First-principles data

Formula & Symmetry & System & Functional & Remark & Result & measured \\
\hline
ordered Zr0.5Ti0.5N & No. 123 & - & GGA-PBE & - & lattice parameter a 3.148 Å; unit-cell edge length c 4.447 Å & - \\
Ti2MoSi6 (titanium molybdenum silicide) & No. 21 & - & r²SCAN & - & lattice parameter a 4.684 Å; b lattice parameter 8.123 Å; unit-cell edge length c 6.484 Å & - \\
MgZn2O3 & P3m1 & N substituting for O (site 3 of 6), 16.7% N & GGA-PBEsol & - & lattice parameter a 3.230 Å; unit-cell edge length c 15.78 Å; average bond length at the dopant site (4 nearest neighbors) 1.997 Å; volumetric strain based on volume per atom 0.157 % & - \\
CaBe2Ge2 (calcium beryllium germanide) & No. 129 & Ga_{Ge} (4-fold site), 12.5% Ga-doped & GGA-PBE & - & lattice parameter a 4.008 Å; unit-cell edge length c 9.939 Å; average bond length at the dopant site (4 nearest neighbors) 2.421 Å; volumetric strain based on volume per atom -0.488 % & - \\
ordered W0.5Mo0.5Se2 & No. 187 & ε_biaxial = +2.4%, strain plane (0001) & PBE+D3(BJ) & - & lattice parameter a 3.358 Å; unit-cell edge length c 12.65 Å & - \\
BAs & - & sheet & r²SCAN & - & lattice parameter a 3.369 Å; height difference Δz between the highest and lowest atoms 0.000 Å & - \\
ordered Sn0.25Si0.75O2 & No. 5 & - & r²SCAN & - & lattice parameter a 7.153 Å; b lattice parameter 7.103 Å; unit-cell edge length c 7.158 Å; theoretical density 3.022 g cm⁻³; mean nearest-neighbour distance 1.643 Å; average distance from Sn to its 4 nearest neighbors 1.937 Å & - \\
TaMoN2 (tantalum molybdenum nitride) & No. 143 & - & r²SCAN & - & lattice parameter a 5.169 Å; unit-cell edge length c 5.760 Å & - \\
ordered In0.8Al0.2Sb & No. 8 & - & GGA-PBEsol & - & lattice parameter a 7.902 Å; b lattice parameter 4.562 Å; unit-cell edge length c 18.80 Å & - \\
Sr2PdO3 (strontium palladium oxide) & No. 71 & Au_{Pd}, on 1 of 5 sublattice sites & GGA-PBEsol & - & lattice parameter a 3.496 Å; b lattice parameter 4.031 Å; unit-cell edge length c 12.72 Å; average bond length at the dopant site (4 nearest neighbors) 2.048 Å; volumetric strain based on volume per atom 1.042 % & - \\
ordered Hf0.5Zr0.5O2 & - & (001) film, approximately 8 Å in thickness, {101}-oriented with respect to the parent tetragonal axes & GGA-PBEsol & - & lattice parameter a 4.838 Å; b lattice parameter 5.816 Å; mean nearest-neighbour distance 2.009 Å; height difference Δz between the highest and lowest atoms 6.826 Å & - \\
Ta2NbN3 (tantalum niobium nitride) & No. 8 & - & GGA-PBEsol & - & lattice parameter a 7.653 Å; b lattice parameter 2.927 Å; unit-cell edge length c 5.824 Å; β (conventional cell) 102.0 deg & - \\
LaMn2Si2 & I4/mmm & - & GGA-PBE & - & lattice parameter a 4.011 Å; unit-cell edge length c 10.64 Å & a = 4.116, c = 10.615 Å (295 K, powder X-ray diffraction) \\
TaReS2Te2 & Imm2 & - & GGA-PBEsol & - & lattice parameter a 7.024 Å; b lattice parameter 7.451 Å; unit-cell edge length c 10.19 Å; theoretical density 8.550 g cm⁻³; mean nearest-neighbour distance 2.499 Å; minimum interatomic distance 2.362 Å & - \\
Mo3CrN4 & P-6m2 & In substituting for Mo (site 2 of 2), 1 in 12 & GGA-PBE & doubtful & lattice parameter a 2.831 Å; unit-cell edge length c 11.32 Å; average bond length at the dopant site (6 nearest neighbors) 2.353 Å; volumetric strain based on volume per atom 2.220 % & - \\
ordered In0.5Ga0.5P & No. 8 & Se_{P} (site 2 of 6), on 1 of 18 sublattice sites & r²SCAN & - & lattice parameter a 13.63 Å; b lattice parameter 3.993 Å; unit-cell edge length c 11.47 Å; average bond length at the dopant site (4 nearest neighbors) 2.574 Å; volumetric strain based on volume per atom 1.234 % & - \\
ordered Sn0.25Si0.75C & No. 156 & - & GGA-PBEsol & - & lattice parameter a 3.199 Å; unit-cell edge length c 10.54 Å; theoretical density 4.465 g cm⁻³; mean nearest-neighbour distance 1.907 Å; minimum interatomic distance 1.844 Å & - \\
rock-salt hafnium nitride & No. 225 & - & GGA-PBE & - & lattice parameter a 4.548 Å; theoretical density 13.59 g cm⁻³; mean nearest-neighbour distance 2.274 Å; average distance from N to its 6 nearest neighbors 2.274 Å & a = 4.52 Å (fcc), density 13.94 g/cm³ (cubic, theoretical (X-ray) density) \\
Fe7Ru & Im-3m & - & GGA-PBEsol & - & lattice parameter a 5.696 Å & - \\
InBi & P4/nmm & - & GGA-PBEsol & - & lattice parameter a 4.897 Å; unit-cell edge length c 4.871 Å; theoretical density 9.207 g cm⁻³; mean nearest-neighbour distance 3.131 Å; minimum interatomic distance 3.131 Å & a = 5, c = 4.77 Å (PH4I type (B10)) \\
Co & Fm-3m & - & GGA-PBEsol & - & lattice parameter a 3.464 Å; theoretical density 9.415 g cm⁻³; mean nearest-neighbour distance 2.450 Å; minimum interatomic distance 2.450 Å & a = 3.561 Å (cubic), density 8.7 g/cm³ (β, 293 K) \\
zirconium diselenide & - & Bi_{Zr} in a sheet, on 1 of 12 sublattice sites & GGA-PBEsol & - & lattice parameter a 3.665 Å; height difference Δz between the highest and lowest atoms 3.482 Å; average bond length at the dopant site (6 nearest neighbors) 2.934 Å; ΔA_atom/A_atom 1.373 % & - \\
Zr3Ti4N7 (zirconium titanium nitride) & No. 71 & - & GGA-PBE & - & lattice parameter a 3.114 Å; b lattice parameter 4.430 Å; unit-cell edge length c 21.85 Å & - \\
ordered Ga1.5Al0.5O3 & No. 146 & - & r²SCAN & - & lattice parameter a 4.929 Å; unit-cell edge length c 13.32 Å & - \\